Computed values

Pt10InSn [C2/m] by r2SCAN meta-GGA -> electronic density of states near the Fermi level (within about 0.4 eV) 0.793 states/eV per atom, maximum zone-centre phonon frequency ω_max of the modelled cell 187.3 1/cm, ΔH_mix relative to Pt5In (C2/m) and Pt5Sn (C2/m) -2.931 meV/atom
copper indium aluminum selenide (Cu2InAlSe4) [I-4, no. 82] by DFT (PBEsol) -> lowest optical phonon frequency at Γ (imaginary shown as negative) 57.92 1/cm
Ru3RhSn8 [P422] by MACE-MPA-0 (machine-learned potential) (remark: without LO-TO splitting) -> top zone-centre optical mode 173 1/cm
MgHg2ZnTe4 [R3m] by PET-OMAD-S (machine-learned potential) -> C44 8.76 GPa, VRH Poisson's ratio 0.376, longitudinal wave velocity of the polycrystalline aggregate 2.960 km/s, polycrystalline transverse sound velocity 1.322 km/s, Debye characteristic temperature from elastic data 139.0 K
ZrTaN2 [P-3m1] by r2SCAN meta-GGA -> electronic density of states near the Fermi level (within about 0.2 eV) 0.387 states/eV per atom, Fermi velocity averaged over the Fermi surface 5.148 10⁵ m/s
B7N5P2 [I-4m2] by DFT (PBEsol) -> bulk modulus K 289 GPa
Ag2HgGeTe4 [I-42m, no. 121] by r2SCAN meta-GGA -> crystallographic density Dx 6.424 g/cc, mean nearest-neighbour (NN) spacing 2.695 Å, cell parameter a 6.377 Å, c lattice constant 12.71 Å, avg. distance from Te to its 4 NNs 2.761 Å
La4Au3Li [P4/mmm] by DFT (PBEsol) (remark: without LO-TO splitting) -> top zone-centre optical mode 280 1/cm
In3AlP3As [Pmm2] by DFT (PBEsol) -> formation enthalpy -0.27 eV/atom
ruthenium aluminum germanide (Ru2AlGe) [P4/mmm, no. 123] by DFT (PBEsol) -> volume per atom 13.2 A^3/atom
titanium silver fluoride (TiAgF6) [P-1, no. 2], biaxial ε∥ = +1.5%, (001) plane by DFT (PBEsol) -> total magnetic moment per atom 0.12 μB per atom
Hf2MnIr intermetallic [Fm-3m, no. 225] by r2SCAN meta-GGA (remark: doubtful) -> Fermi velocity averaged over the Fermi surface 4.126 10⁵ m/s
AuAl intermetallic [P-6m2, no. 187] by N12 -> electronic density of states near the Fermi level (within about 0.2 eV) 0.286 states/eV per atom, Fermi velocity averaged over the Fermi surface 11.53 10⁵ m/s
Ti6CuPd intermetallic [Pm-3, no. 200] by DFT (PBEsol) (remark: without LO-TO splitting) -> top zone-centre optical mode 297 1/cm
lanthanum indium telluride (LaInTe2) [R3m, no. 160] by r2SCAN meta-GGA -> lowest optical phonon frequency at Γ (imaginary shown as negative) 41.88 1/cm, ε∞ (isotropic average) 9.484, zero-frequency electronic refractive index (directional average) 3.080
gamma-GaSe [R3m, no. 160] by HSE06+D3 -> calculated energy band gap 1.90 eV [experiment: band gap = 2.0 eV]
YV2Sn2 intermetallic [I4/mmm, no. 139] by DFT-LDA -> electronic density of states near the Fermi level (within about 0.2 eV) 0.511 states/eV per atom
CsTlTeSe4 [Cm, no. 8] by RPA@r²SCAN -> formation enthalpy -0.49 eV/atom
gold iridium oxide (AuIrO2) [P6_3/mmc, no. 194] by LDA+U (remark: doubtful) -> ε∞ (isotropic average) 13.15, zero-frequency electronic refractive index (directional average) 3.627
Sr2IrRuFe2Ge4 [C222, no. 21] by DFT-LDA -> total magnetic moment per atom 0.29 μB per atom
Y2Ag2SeS3 [Cm] by PET-OMAD-S (machine-learned potential) -> volume per atom 23.1 A^3/atom
Ta4NbW5 intermetallic [P4/mmm, no. 123] by HISS+SOC -> electronic density of states near the Fermi level (within about 0.2 eV) 0.671 states/eV per atom
TaMoCN [R3m, no. 160] by r2SCAN meta-GGA -> crystallographic density Dx 11.62 g/cc, mean nearest-neighbour (NN) spacing 2.134 Å, cell parameter a 3.118 Å, c lattice constant 15.43 Å, mean distance d_avg of the 6 nearest atoms from the Mo site 2.256 Å
TiSiC2 [P-4m2, no. 115], at 3 GPa by PET-OMat-S (machine-learned potential) -> volume per atom 11.8 A^3/atom